Within DFT-PBEsol, PtNiGeSi (Pm) is found to have a shortest distance from Pt to its first shell of neighbours of 2.371 Å and a longest distance from Pt to its first shell of neighbours of 2.915 Å.

ordered Ba0.5Sr0.5HfO3 (P4/mmm) was studied in DFT (LDA), where its calculated smallest direct gap equals 3.763 eV.

Ca2CdSb (Amm2) was studied in PBE+D3(BJ), where its density of states within about 0.2 eV of the Fermi level equals 0.286 states/eV per atom and its mean Fermi velocity equals 4.843 10⁵ m/s.

Ti9Nb (P-6m2) was studied in DFT-PBEsol, where its volume equals 17 Å³ per atom.

Within DFT-PBEsol, Tl2MoO6 (P-31m) (with the lattice vectors of In2MoO6) is found to have a mean distance to the nearest neighbour of 1.959 Å and a mean distance from the Tl site to its 6 nearest neighbours of 2.193 Å.

Within LAK, Mo3Nb3Al2C4 (P-3m1) (-0.5% [11-20] uniaxial strain) is found to have a density of states within about 0.4 eV of the Fermi level of 0.484 states/eV per atom, an energy relative to the unstrained cell of 0.347 meV/atom and a uniaxial stress, positive in tension of -1.642 GPa.

CdZn3O4 (R3m) (+0.75% biaxial strain in the (0001) plane) was studied in DFT-PBEsol, where its lattice constant a equals 3.310 Å, its lattice constant c equals 32.73 Å, its density equals 5.977 g/cm³, its mean distance to the nearest neighbour equals 1.989 Å, its shortest distance from O to its first shell of neighbours equals 1.943 Å and its longest distance from O to its first shell of neighbours equals 2.201 Å.

Within DFT-PBE, Pb4SnSe5 (I4/mmm) is found to have a formation energy of -0.5 eV per atom.

thortveitite-type Y2Si2O7 (+0.5% [010] uniaxial strain) was studied in DFT-PBE, where its lattice constant a equals 6.911 Å, its lattice constant b equals 9.110 Å, its lattice constant c equals 4.771 Å, its density equals 3.913 g/cm³, its mean distance to the nearest neighbour equals 1.756 Å and its shortest distance from Y to its first shell of neighbours equals 2.260 Å. When Y2Si2O7 (C2/m) is measured, a = 6.875, b = 8.97, c = 4.721 Å (powder diffraction, on the paper's own axes). When unstrained Y2Si2O7 (keiviite, monoclinic, thortveitite group, C2/m) is measured, the density is 4.05 g/cm³.

VPtSi (F-43m) was studied in PET-OMat-S (machine-learned potential), where its shear modulus (Hill average) equals 32.88 GPa, its Young's modulus (Hill average) equals 92.61 GPa, its elastic constant C11 equals 188.8 GPa, its elastic constant C12 equals 158.3 GPa and its elastic constant C44 equals 54.68 GPa.

Sr2BiNbO6 (P4/mmm) was studied in DFT-PBEsol, where its density of states within about 0.2 eV of the Fermi level equals 0.122 states/eV per atom.

GeSi2 (P-3m1) (-1% biaxial strain in the (0001) plane) was studied in DFT-PBEsol, where its electron effective mass equals 0.27 electron masses.

Within DFT (r2SCAN), HfSnO4 (P-4m2) (at 3 GPa) is found to have a hole mass (harmonic mean over directions) of 1.645 m_e.

Within DFT-PBE, ordered Mg0.5Zn0.5WO4 (P2) is found to have a formation energy of -2.2 eV per atom.

Within DFT-PBE, ordered MnTe0.75Se0.25 (Pm-3m) (with the lattice vectors of Ca4Te3Se) is found to have a magnetic moment of 2.5 μB per atom.

Within DFT (r2SCAN), Ba2SrPbHf4O12 (I4/mmm) (-1.6% [100] uniaxial strain) is found to have a lattice constant c of 16.59 Å, a density of 8.711 g/cm³, a mean distance to the nearest neighbour of 2.224 Å, a shortest distance from Ba to its first shell of neighbours of 2.879 Å, a longest distance from Ba to its first shell of neighbours of 2.954 Å and a mean transverse strain of 0.431 %.

LiMgH2 (P4/mmm) was studied in MACE-MPA-0 (machine-learned potential), where its formation energy equals -0.1 eV per atom.

Within DFT-PBEsol, anatase-type ZrO2 (biaxially strained by +3% in the (001) plane, cell otherwise fixed) is found to have an energy relative to the unstrained cell of 31.18 meV/atom and a mean in-plane stress, positive in tension of 11.25 GPa.

A freestanding sheet of GaAsSe2Te was studied in DFT (r2SCAN) (remark: doubtful), where its electron affinity equals 5.2 eV.

Within DFT-PBE, TaSiC2 (P3m1) is found to have a density of states within about 0.4 eV of the Fermi level of 0.217 states/eV per atom.

Within GFN1-xTB (tight binding), SnSi5C6 (P3m1) (+2.4% biaxial strain in the (0001) plane) is found to have a hole mass (harmonic mean over directions) of 3.784 m_e, an energy relative to the unstrained cell of 19.46 meV/atom and a mean in-plane stress, positive in tension of 10.73 GPa.

YAgSTe (Pmm2) ((001) biaxial strain, ε = +2%) was studied in DFT (r2SCAN), where its hole mass (harmonic mean over directions) equals 0.664 m_e, its energy relative to the unstrained cell equals 5.957 meV/atom and its mean in-plane stress, positive in tension equals 1.861 GPa.

Within DFT-PBE, ordered Ga0.75Al0.25As0.5Sb0.5 (R3m) is found to have a lattice constant a of 4.244 Å, a lattice constant c of 41.46 Å, a density of 4.848 g/cm³, a mean distance to the nearest neighbour of 2.554 Å, a shortest distance from Sb to its first shell of neighbours of 2.636 Å and a longest distance from Sb to its first shell of neighbours of 2.695 Å.

Within r2SCAN+D3(BJ), ordered In0.25Ga0.75Se (Cm) ((100) biaxial strain, ε = +0.8%) is found to have a lattice constant a of 16.38 Å, a lattice constant b of 3.845 Å, a lattice constant c of 6.676 Å, a density of 5.105 g/cm³, a mean distance to the nearest neighbour of 2.481 Å and a shortest distance from Ga to its first shell of neighbours of 2.448 Å.